Computed values

Formula  Symmetry  System  Functional  Remark  Result  expt.
KInS  P21/m  -  DFT (PBEsol)  without LO-TO splitting  highest phonon wavenumber at q = 0 (without LO–TO splitting) 226 cm^-1  -
Br6InRb  P1, triclinic  -  DFT (PBEsol)  without LO-TO splitting  highest phonon wavenumber at q = 0 (without LO–TO splitting) 237 cm^-1  -
HfTaNbAl9  Fmm2  -  MACE-MPA-0 (machine-learned potential)  -  volume per atom 15.8 A^3/atom  -
CuLaP2  I-4m2, tetragonal  -  HSE06 hybrid DFT  -  density of states within about 0.2 eV of the Fermi energy 0.158 states/eV per atom; average Fermi velocity 6.180 10⁵ m/s  -
SiSe2  I-42d  +1.2% biaxial strain in the (001) plane  PET-OMat-S (machine-learned potential)  -  volume per atom 28.1 A^3/atom  unstrained SiSe2 (Ibam): volume 28.25 Å³/atom (diffraction)
Ga2S2Se  I41md, tetragonal  -  LC-ωPBE  -  volume per atom 24.2 A^3/atom  -
MoPt8  I4/mmm  -  PET-OMat-S (machine-learned potential)  -  volume per atom 15.5 A^3/atom  -
Hg4ZnS4Se  R3m  -  MACE-MPA-0 (machine-learned potential)  without LO-TO splitting  highest phonon wavenumber at q = 0 (without LO–TO splitting) 281 cm^-1  -